Calculated properties

| compound | space group | case | method | remark | result | experiment |
|---|---|---|---|---|---|---|
| orthorhombic Pd$_{3}$Nb | Pmmn, No. 59 | - | SOGGA | - | volume 14.8 Å³ per atom | Pd3Nb (I4/mmm): volume 15.01 Å³/atom (diffraction) |
| cubic VNbAl$_{2}$O$_{8}$ | F-43m, No. 216 | 1 + 1 superlattice | MS2 | doubtful: it includes the strain energy of another functional's geometry | formation energy -2.54 eV per atom | - |
| HfNi2Si2 | I4/mmm | - | WC | - | density of states within about 0.4 eV of the Fermi level 0.552 states/eV per atom | - |
| hexagonal PbSn$_{2}$GaIr$_{4}$ | P-6m2, No. 187 | 1 + 1 superlattice | LDA (VWN) | - | density of states within about 0.4 eV of the Fermi level 0.495 states/eV per atom | - |
| tetragonal Cu$_{3}$Li | I4/mmm, No. 139 | - | v2-sregTM | - | density of states within about 0.4 eV of the Fermi level 0.289 states/eV per atom | - |
| CdHgTe2 | P3m1 | 3 + 3 superlattice | PBEsol | - | bulk modulus 41 GPa | - |
| tetragonal AlNbZr | P4/nmm, No. 129 | - | PET-MAD-S 1.6 (machine-learned potential) | - | volume 19.8 Å³ per atom | - |
| Sr2CeZrN4 | P2/c | 2 + 2 superlattice | PET-OMat-S+D3(BJ) (machine-learned potential) | - | bulk modulus 135 GPa | - |
| tetragonal Ni$_{2}$PtCoIr$_{4}$ | P-4m2, No. 115 | 1 + 1 superlattice | PBEsol | - | density of states within about 0.4 eV of the Fermi level 1.232 states/eV per atom; shear modulus (Hill average) 165.8 GPa; Young's modulus (Hill average) 425.2 GPa; Poisson's ratio (Hill average) 0.282; longitudinal speed of sound in a polycrystal 5.442 km/s; transverse speed of sound in a polycrystal 2.997 km/s | - |
| monoclinic InKSb | C2/m, No. 12 | - | LDA | doubtful: it includes the strain energy of another functional's geometry | formation energy -0.37 eV per atom | - |
| tetragonal GaIr$_{2}$W | P4/mmm, No. 123 | - | LAK | - | density of states within about 0.4 eV of the Fermi level 0.326 states/eV per atom | - |
| tetragonal ordered ScHf$_{0.5}$Ti$_{0.5}$RuCo | P4mm, No. 99 | 1 + 1 superlattice | r²SCAN | - | magnetic moment 0.10 μB per atom | - |
| trigonal ordered Hg$_{0.75}$Zn$_{0.25}$Se$_{0.25}$S$_{0.25}$Te$_{0.5}$ | P3m1, No. 156 | 1 + 1 superlattice | PBEsol | - | elastic constant C44 12.67 GPa; highest zone-centre vibration of the computed cell 258.9 cm⁻¹; Poisson's ratio (Hill average) 0.360; longitudinal speed of sound in a polycrystal 3.071 km/s; transverse speed of sound in a polycrystal 1.437 km/s; elastic Debye temperature 156.5 K | - |
| monoclinic ordered CaHf$_{0.5}$Ti$_{0.5}$Sb$_{2}$ | P2$_{1}$/m, No. 11 | 2 + 2 superlattice | PET-OMat-S (machine-learned potential) | - | bulk modulus 54 GPa | - |
| tetragonal ZnMgBa$_{2}$N | P4/mmm, No. 123 | - | r²SCAN | - | lattice constant a 5.787 Å; lattice constant c 4.118 Å; density 4.556 g/cm³; mean distance to the nearest neighbour 2.691 Å; mean distance from Ba to its 2 nearest neighbours 2.894 Å | - |
| trigonal AgYTe$_{2}$ | P-3m1, No. 164 | - | SCAN | - | electron effective mass 0.56 electron masses | - |